{"formula": "Ge5Sn", "sg": "No. 156", "case": "(11-20) face, 4.1 Å thick hydrogen-passivated film", "xc": "GGA-PBEsol", "surface formation energy with respect to the bulk and H2 molecules [J m-2]": 0.342}
{"formula": "Rb2PdC2", "sg": "P-3m1", "xc": "GGA-PBE", "ΔEf [eV atom⁻¹]": -0.02}
{"formula": "GaAlAsSb", "sg": "No. 156", "case": "(11-20) face, 4.2 Å slab", "xc": "WC", "calculated smallest valence-to-conduction band gap at the same k-point [eV]": 1.655}
{"formula": "MnCoFe5Ni", "sg": "P4/mmm", "xc": "GGA-PBEsol", "electronic DOS in a window of about ±0.4 eV centered on the Fermi energy [states/eV per atom]": 1.224, "spin polarization around the Fermi energy [%]": -5.72, "largest atomic spin magnetic moment [μB]": 2.373}
{"formula": "PtS2", "sg": "P-3m1", "case": "sheet, 2 layers", "xc": "HSE06 hybrid DFT", "VBM depth below vacuum [eV]": 6.07}
{"formula": "TiTaAl6", "sg": "No. 65", "case": "+1.5% biaxial strain in the (001) plane, {110} in the parent tetragonal cell", "xc": "DFT-LDA", "a [Å]": 5.435, "unit-cell parameter b [Å]": 8.615, "c lattice constant [Å]": 5.345}
{"formula": "ditungsten carbide", "sg": "No. 162", "case": "point defect P_C (site 2 of 2), on 1 of 9 sublattice sites", "xc": "GGA-PBE", "a [Å]": 5.317, "c lattice constant [Å]": 4.801, "average nearest-neighbor distance at the 6-coordinate dopant site [Å]": 2.319, "relative change in volume per atom [%]": 3.156}
{"formula": "GeSi2C2Sn", "sg": "P3m1", "xc": "PBE+D3", "electronic DOS in a window of about ±0.2 eV centered on the Fermi energy [states/eV per atom]": 0.124}
{"formula": "Ga2SeS", "sg": "No. 160", "case": "freestanding sheet, thickness 1 layer", "xc": "PBE+D3(BJ)", "remark": "doubtful", "VBM depth below vacuum [eV]": 6.21}
{"formula": "Sn2PtSe6", "sg": "R-3", "xc": "DFT-LDA", "remark": "doubtful: the gap is so narrow that the bands may be crossed or inverted", "calculated band gap Eg [eV]": 0.14}
{"formula": "LaIn3", "sg": "No. 221", "case": "neutral point defect V_La, supercell of 32 atoms", "xc": "GGA-PBE", "electronic DOS in a window of about ±0.4 eV centered on the Fermi energy [states/eV per atom]": 0.572}
{"formula": "silver niobate", "sg": "No. 167", "xc": "r2SCAN meta-GGA", "ΔEf [eV atom⁻¹]": -1.58}
{"formula": "alpha′-Ag3In", "case": "(111) face, 4.8 Å slab", "xc": "GGA-PBE", "remark": "doubtful: it includes the strain energy of another functional's geometry", "surface energy [J m-2]": 0.49}
{"formula": "Ti2CoNiSi8", "sg": "No. 65", "case": "neutral point defect Ni_Si (next to 2 Co, 4 Si and 2 Ti), supercell of 24 atoms", "xc": "r2SCAN meta-GGA", "electronic DOS in a window of about ±0.4 eV centered on the Fermi energy [states/eV per atom]": 0.416}
{"formula": "W3TeSe5", "case": "freestanding sheet", "xc": "HSE06+D3(BJ)-ATM", "remark": "doubtful: it includes the strain energy of another functional's geometry", "mixing energy relative to isostructural WTe2 and WSe2 sheets [meV atom⁻¹]": 7.581}
{"formula": "MgZnTe2", "sg": "P3m1", "case": "(11-20) surface, 6.6 Å film", "xc": "PBE+D3", "surface energy [J m-2]": 0.44}
{"formula": "lanthanum silver oxysulfide", "sg": "No. 129", "case": "(100) face, 12.3 Å slab", "xc": "GGA-PBEsol", "electron affinity [eV]": 2.73}
{"formula": "LaYAl2O6", "sg": "Imm2", "case": "Sr substituting for La, 1 in 4", "xc": "GGA-PBEsol", "substitutional energy [eV]": 3.67}
{"formula": "α-gallium(III) oxide", "xc": "GLLB-SC", "calculated smallest valence-to-conduction band gap at the same k-point [eV]": 5.065, "observed": "smallest direct gap 5.3 eV (α (corundum))"}
{"formula": "CoNiSi4", "sg": "No. 166", "case": "(11-20) face, 7.6 Å slab", "xc": "GGA-PBEsol", "remark": "doubtful", "electronic DOS in a window of about ±0.2 eV centered on the Fermi energy [states/eV per atom]": 0.398}
{"formula": "beta-GaAlO3", "case": "(001) face, 11.1 Å slab", "xc": "GGA-PBEsol", "calculated band gap Eg [eV]": 1.88, "observed": "GaAlO3 (alloy, R-3c): band gap 6.45 eV (film, XPS energy-loss onset)"}
{"formula": "VP2O7", "sg": "No. 4", "xc": "HSE03", "net magnetization [μB per atom]": 0.10}
{"formula": "silica", "sg": "No. 1", "case": "point defect Sb_Si (site 3 of 4), on 1 of 8 sublattice sites", "xc": "revPBE", "net magnetic moment of the simulation cell (spin only) [μB]": 1, "largest atomic spin magnetic moment [μB]": 0.364}
{"formula": "LiAlSi", "sg": "No. 129", "case": "(001) face, 19.9 Å slab", "xc": "GGA-PBEsol", "WF [eV]": 3.15}